CdO3Si in R32
functional: HSE06@PBE
calculated E_gap: 3.20 eV
experiment: CdO3Si (P21/c): band gap = 5.1 eV (powder, 10 K, synchrotron UV-VUV luminescence excitation edge)